{"compound": "Ga2TiMg", "space_group": "P4/mmm", "system": "+0.8% uniaxial deformation along [001]", "method": "r2SCAN", "unit-cell edge length a [Å]": 4.069, "lattice parameter c [Å]": 3.925, "ρ [g/cm3]": 5.408, "avg. NN distance r_NN [Å]": 2.827, "minimum first-shell coordination distance d_min of Ti [Å]": 2.827, "first-shell Ti bond distance (max.) [Å]": 2.877}
{"compound": "Zn2Ge", "space_group": "Fm-3m", "method": "PBEsol", "electronic density of states near the Fermi level (within about 0.4 eV) [states/eV per atom]": 0.244, "maximum zone-centre vibrational frequency of the computational cell [cm-1]": 201.8}
{"compound": "Ti2Ba3Se6", "space_group": "I4/mmm", "method": "r2SCAN", "remark": "doubtful", "E_form [eV atom⁻¹]": -1.86}
{"compound": "ordered Mg0.75Zn0.25Au", "space_group": "P4/mmm", "method": "GAM", "E_form [eV atom⁻¹]": -0.33}
{"compound": "Sn3Se4Te2", "space_group": "P3m1", "method": "HSE06+D3(BJ)", "E_form [eV atom⁻¹]": -0.32}
{"compound": "potassium auride", "space_group": "P-6m2", "method": "LDA", "volume [Å³ per atom]": 31.7}
{"compound": "Pb2ScLiO6", "space_group": "R3", "method": "PBEsol", "remark": "doubtful", "directional harmonic mean hole mass ⟨1/m_h*⟩⁻¹ [m₀]": 2.487}
{"compound": "w-boron arsenide", "system": "(10-10) biaxial strain, ε = -0.5%", "method": "r2SCAN", "wavenumber of the lowest-lying optical phonon at the Brillouin zone centre (negative if imaginary) [cm-1]": 138.2, "direction-averaged lattice contribution to the thermal conductivity at 300 K [W/mK]": 1076, "lattice thermal conductivity κ_⊥ (normal to c) at 300 K [W/mK]": 1160, "lattice thermal conductivity parallel to c (300 K) [W/mK]": 908.9, "directionally averaged lattice thermal conductivity at 300 K without isotope scattering [W/mK]": 1241, "lab value": "unstrained BAs (F-43m): thermal conductivity = 1320 W/(m K) (295 K); unstrained BAs (zincblende, F-43m): thermal conductivity = 1180 W/(m K) (single crystal, 298 K, isotopically pure 11B, highest of many spots, time-domain thermoreflectance), thermal conductivity = 1200 W/(m K) (single crystal, two-step CVT growth)"}
{"compound": "Ir2BiSbP2", "space_group": "P21", "method": "HSE12", "calculated band-gap energy [eV]": 1.03}
{"compound": "FeNaSe3", "space_group": "R-3", "method": "PBEsol", "Hill shear modulus [GPa]": 8.21, "polycrystalline Young's modulus (Hill) [GPa]": 22.93, "largest local spin magnetic moment μ_spin [μB]": 1.976, "ν_H": 0.396, "polycrystalline longitudinal sound velocity [km s⁻¹]": 3.079, "transverse wave speed c_T in a polycrystalline solid [km s⁻¹]": 1.276}
{"compound": "K3H2Cl", "space_group": "P-3m1", "method": "PBEsol+D3(BJ)-ATM", "B_0 [GPa]": 17}
{"compound": "Mg3BN3", "space_group": "P63/mmc", "method": "HSE06", "calculated band-gap energy [eV]": 2.59}
{"compound": "TlGaSSe", "space_group": "R3m", "method": "MACE-MPA-0+D3(BJ) (machine-learned potential)", "volume [Å³ per atom]": 26.0}
{"compound": "strontium indate", "space_group": "C2", "method": "r2SCAN", "calculated direct band gap [eV]": 1.927, "lab value": "SrIn2O4 (Pnma): optical gap = 3.8 eV (from a Tauc plot, at an unstated temperature, by diffuse reflectance, on a powder)"}
{"compound": "fluorite cadmium fluoride", "space_group": "Fm-3m", "method": "r2SCAN", "volume [Å³ per atom]": 13.0, "lab value": "volume = 13.03 Å³/atom (diffraction)"}
{"compound": "fluorite-type cobalt disilicide", "system": "-3% uniaxial deformation along [111]", "method": "PBEsol", "basal-plane resistivity scaling figure of merit (ρ_0λ) [10⁻¹⁶ Ω m²]": 9.249, "ρλ figure of merit for c-axis transport [10⁻¹⁶ Ω m²]": 8.983, "E_strain [meV per atom]": 10.04, "applied uniaxial stress (σ > 0 for tension) [GPa]": -8.210}